Computed values

According to r²SCAN+U, MnZr(BO3)2 (space group R-3, no. 148) (remark: without LO-TO splitting) has a maximum zone-center phonon frequency (no LO-TO splitting) of 1231 cm⁻¹. At the r²SCAN with spin-orbit coupling level, GeAs4Te7 (space group P-3m1, no. 164) shows an E_inv (r2SCAN, negative for inverted bands) of 0.23 eV. According to r²SCAN+U, Mg8V5O16 (space group P-1, no. 2) has a calculated minimum vertical gap between the valence and conduction bands of 0.89 eV. According to r²SCAN+rVV10, Ba4OF6 (space group P42/nmc, no. 137) has a bulk modulus B of 59 GPa. According to DFT-PBEsol, BaBi2O6 (space group P-31m, no. 162) has a total magnetic moment per atom of 0.00 μ_B/atom. At the DFT-r2SCAN level, Sc2Zr3Ge4 (space group P41212, no. 92) shows a ρ_calc of 6.13 g/cm^3, a signed distance to the hull of all other phases (positive above) of 21 meV/atom, an E_coh of 5.42 eV atom⁻¹ and a D(E_F) of 0.59 per eV per atom. According to DFT-r2SCAN, a neutral Nb vacancy in 1:2 ordered perovskite barium calcium niobate (niobium chemical potential at its upper limit) has a formation energy of 14.11 eV. According to DFT-r2SCAN, Ga6Si5 (space group R-3c) has a ρ_calc of 4.47 g/cm^3, a signed distance to the hull of all other phases (positive above) of 155 meV/atom and an E_coh of 3.52 eV atom⁻¹. According to DD-r²SCANH with spin-orbit coupling, RbInTe2 (space group I4/mcm, no. 140) has a difference between the lowest direct and fundamental band gaps (E_dir − E_g) in DD-r2SCANH of 0.55 eV. At the DFT-PBEsol level, the Mo2Co3Si (11-22) surface (space group P63/mmc, no. 194) (without spin polarization) shows a workfunction of 4.65 eV. At the DFT-r2SCAN level, Tb6CoBi2 (space group P-62m) (remark: 4f moments left out) shows a total magnetic moment per atom of 0.37 μ_B/atom. According to DFT-r2SCAN, the Tm5In3 (10-11) surface (space group P63/mcm, no. 193) has a specific surface energy of 1.20 J/m2. At the G0W0 from r²SCAN level, jeppeite (potassium hexatitanate) shows a calculated direct–fundamental quasiparticle gap difference (G₀W₀, electron–hole interaction neglected) of 0.06 eV. At the DFT-r2SCAN level, CuHg2BSe4 (space group I-4, no. 82) shows a formation energy of -0.21 eV atom⁻¹. According to DFT-PBEsol, La2Al17 (space group R-3m) has a bulk modulus B of 78 GPa. According to a fit to the RPA's screening (on r²SCAN's bands), Cd2Zn2TeSe3 (space group C2, no. 5) has a screening parameter μ of 1.19 Å⁻¹. According to DFT-r2SCAN, InNb3O9 (space group Cc, no. 9) has a bulk modulus B of 126 GPa. According to r²SCAN+rVV10, Rb3GdBr6 (space group C2, no. 5) has a calculated bandgap of 3.72 eV. According to r²SCAN+rVV10, Be5Te3Se2 (space group C2, no. 5) has a calculated bandgap of 2.45 eV. At the DFT-r2SCAN level, the ScPd3Sn (001) surface (space group Cmcm, no. 63) shows a workfunction of 4.27 eV. At the r²SCAN+U+rVV10 level, Mg3NiO4 (space group Pm-3m, no. 221) shows a shear modulus of 131 GPa and a modulus of elasticity of 316 GPa. At the r²SCAN+rVV10 level, BaCuSe2 (space group P21/c, no. 14) shows a formation energy of -1.22 eV atom⁻¹. According to DFT-HSE06, hafnium zirconate (space group P21, no. 4) has a calculated minimum vertical gap between the valence and conduction bands of 5.41 eV and a calculated band gap with SOC of 5.34 eV. According to DFT-HSE06, In27As26N (space group P1, no. 1) has a total magnetic moment per atom of 0.00 μ_B/atom. According to DFT-r2SCAN, Dy2SnSe (space group I41/amd) has a ρ_calc of 8.04 g/cm^3, a signed distance to the hull of all other phases (positive above) of -2 meV/atom and a D(E_F) of 0.18 per eV per atom. At the DFT-r2SCAN level, Cu2HgSiTe2Se2 (space group C2) shows a formation energy of -0.24 eV atom⁻¹. At the DFT-r2SCAN level, Pd15PtBi4 (space group P4/mmm, no. 123) shows a V/N of 16.8 Å³ per atom. At the revTPSS level, FeCo6 (space group C2/m, no. 12) shows a ρ_calc of 9.05 g/cm^3 and a D(E_F) of 1.04 per eV per atom. According to DFT-HSE06, Ba8HfW16O51(TeO3)7 (space group Cm) has a calculated band gap with SOC of 4.03 eV. According to r²SCAN+rVV10, hexagonal GaTe (space group P63/mmc) (no spin) has a V/N of 30.6 Å³ per atom. As measured, GaTe (C2/m) has a volume of 29.94 Å³/atom (diffraction). According to r²SCAN+rVV10, Ra3Sb4 (space group Fdd2, no. 43) has a ρ_calc of 6.47 g/cm^3, a signed distance to the hull of all other phases (positive above) of -31 meV/atom and an E_coh of 3.29 eV atom⁻¹. At the the study of adsorption in the RPA (on RPBE's orbitals and structures) level, the TiCrC2 (0001) surface (space group P63/mmc, no. 194) shows an energy of on-top CO relative to the most favourable alternative site in the random-phase approximation of 0.27 eV.